Computed values

## rutile titanium dioxide(110) in P4_2/mnm, No. 136, film 9.7 angstroms in thickness
PBEsol results
ionization energy: 7.44 eV
experiment: ionisation energy 8 eV ((110) face)

## AlGaSeS, 2D form
HSE06@PBE results
remark: doubtful
ionization energy: 6.48 eV

## trigonal InScO3(11-20) in P3m1, No. 156, film 10.1 angstroms in thickness
HSE06 results
ionization energy: 5.26 eV

## CdSnO3 in Pnma, (001) surface, 11.0 Å film
PBEsol results
ionization energy: 6.67 eV

## trigonal ordered Ga0.5Al0.5P(11-20) in P3m1, No. 156, film 5.8 angstroms in thickness
PBEsol results
ionization energy: 5.69 eV

## rhombohedral In2Ga2PAs3(11-20) in R3m, No. 160, film 10.2 angstroms in thickness
LDA results
ionization energy: 5.14 eV

## CsRbCu2O4 in Amm2, (010) surface, 10.2 Å film
rSCAN results
ionization energy: 3.78 eV

## BiSbTe3, Si substituting for Sb in a sheet, under +0.8% of biaxial strain in its plane, 14.3% Si
PBE results
ionization energy: 4.88 eV

## tetragonal In2AlAs3(100) in I-4m2, No. 119, film 4.2 angstroms in thickness
PBEsol results
ionization energy: 5.20 eV

## Na2BiSbO4 in C2, (100) surface, 14.7 Å film
HSE06 results
ionization energy: 6.25 eV

## CsVAs2Te7 in C2, (100) surface, 5.3 Å film
AM05 results
ionization energy: 4.59 eV

## t-hafnium oxide(100), film 10.8 angstroms in thickness
HSE06@PBE results
ionization energy: 7.11 eV

## rhombohedral AlBAs2(11-20) in R3m, No. 160, film 5.5 angstroms in thickness
HSE06 results
ionization energy: 4.69 eV

## GaAl2N3, slab model of the (010) surface, ~14 Å thick ({110} of the parent cubic lattice), outermost Al replaced by In
PBEsol results
ionization energy: 4.59 eV

## orthorhombic SnGeSi4(100) in Imm2, No. 44, hydrogen-terminated film, 8.1 Å thick
PBE results
ionization energy: 4.49 eV

## WSe2, sheet
HSE06@PBE results
ionization energy: 5.23 eV